Computed values

Sn3TeSe8 (R-3m) was studied in rVV10, where its lowest ω_opt(Γ) (< 0 if imaginary) equals 46.00 cm^-1.
Within rVV10, orthorhombic CoTeI (Pmmn, #59) is found to have a cell volume per atom of 27 Å³ per atom.
Within DFT-LDA, tetragonal MoNi2Al (P4/mmm, #123) is found to have a calculated E_gap of 0.0 eV.
CaNiGa6 (P4/mmm) was studied in HSEsol (remark: doubtful: the average over energy may be far from the value at the Fermi level itself, and can even change the other way), where its mean density of states in a window of roughly ±0.4 eV centred on EF equals 0.228 states/eV per atom.
Within DFT (PBEsol), the (110) tetragonal MoPtPdNi surface (P4mm, #99) (film 5.7 angstroms in thickness) is found to have a work function Φ of 5.0 eV.
Within HSE06 hybrid DFT, a neutral W interstitial in CuInW2O8 (P2) (24-atom cell, from the pure elements) (remark: doubtful) is found to have a formation enthalpy of 4.1 eV.
Within r2SCAN+SOC, In replacing Zn (In_Zn) in cubic MgHfZn2 (Fm-3m, #225) (1/16 substitution) is found to have a mean density of states in a window of roughly ±0.4 eV centred on EF of 0.350 states/eV per atom.
tetragonal CrPt5P (P4/mmm, #123) was studied in N12, where its mean density of states in a window of roughly ±0.4 eV centred on EF equals 0.731 states/eV per atom, its spin polarization P close to the Fermi level equals 69.49 % and its largest atomic spin magnetic moment equals 2.897 μB.
Within DFT-LDA, Co substituting for Si (site 3 of 4) in GeSi3 (P-4m2) (1 in 24) (remark: doubtful: it includes the strain energy of another functional's geometry) is found to have a substitutional energy of 1.7 eV.
Within DFT (PBEsol), tetragonal HfTi4C5 (I4/mmm, #139) (remark: without LO-TO splitting) is found to have a highest-frequency Γ mode without LO–TO splitting of 682 cm^-1.
the (010) monoclinic GaAlS2Se surface (Cm, #8) (film 5.6 angstroms in thickness) was studied in HISS (remark: doubtful: the cells may differ in a second way, such as a distortion that only some of them made, so their differences needn't come from the stated change), where its calculated E_gap equals 3.6 eV.
Within MS-PBEl, Pt replacing Cd (Pt_Cd) in stannite Cu2CdSiTe4 (1/4 substitution) (remark: doubtful: it includes the strain energy of another functional's geometry) is found to have a substitutional energy of 1.1 eV.
Within r2SCAN meta-GGA, a neutral Ge vacancy (site 2 of 5) in Ge11Si (P31m) (72-atom cell, Ge-rich) is found to have a formation enthalpy of 2.7 eV.
Within r2SCAN meta-GGA, Al replacing Sn (Al_Sn) in trigonal Sc2Pt3Sn (P-3m1, #164) (1/6 substitution) is found to have a mean density of states in a window of roughly ±0.4 eV centred on EF of 0.451 states/eV per atom.
YFeF6 (C2/m) was studied in r2SCAN+rVV10, where its net magnetization equals 0.6 μ_B/atom.
rhombohedral Mg5ZnSc3As6 (R3, #146) was studied in r2SCAN meta-GGA (remark: doubtful: the cell and its end members may not have kept one structure), where its E_mix (ref. Mg2ScAs2 and Zn2ScAs2, both P-3m1) equals -1.179 meV atom⁻¹.
Within BEEF-vdW, tetragonal Cu2MnSiS4 (I-42m, #121) is found to have a largest atomic spin magnetic moment of 4.228 μB. Experiment gives Cu2MnSiS4 (Pmn21) an ordered moment of 4.1 μB (for Mn, give or take 0.1, at 2 K, by neutron diffraction, on a powder).
Within r2SCAN meta-GGA, Pd replacing Cu (Pd_Cu) (10-fold site) in monoclinic Ir2Cu3Al5 (C2/m, #12) (1/12 substitution) is found to have a mean density of states in a window of roughly ±0.4 eV centred on EF of 0.288 states/eV per atom.
Within rVV10, a free-standing 2D crystal of monoclinic Hf4Se5Te3 (Pm, #6) (1L) is found to have an energy of cleavage of 0.4 J/m2.
the (010) monoclinic Rb4IrO4 surface (C2/m, #12) (film 6.5 angstroms in thickness) was studied in r2SCAN meta-GGA (remark: doubtful: two programs disagree under PBEsol), where its net magnetization equals 0.3 μ_B/atom.
Within MACE-MPA-0 (machine-learned potential), Mn3Re3Cd2Ge4 (Cmmm) (remark: doubtful: the cell and its end members may not have kept one structure) is found to have an E_mix (ref. Mn3CdGe2 and Re3CdGe2, both P6/mmm) of -28.95 meV atom⁻¹.
Within GAM, the (100) tetragonal ScCo2BSi surface (I4mm, #107) (film 7.2 angstroms in thickness) is found to have a mean density of states in a window of roughly ±0.2 eV centred on EF of 0.647 states/eV per atom.
Within PET-OMAD-S (machine-learned potential), orthorhombic Pd6CuZn2 (Fmmm, #69) is found to have a lowest ω_opt(Γ) (< 0 if imaginary) of 97.61 cm^-1.
Cd replacing In (Cd_In) in orthorhombic InB4P5 (Imm2, #44) (1/5 substitution) was studied in r2SCAN meta-GGA, where its substitutional energy equals -0.2 eV.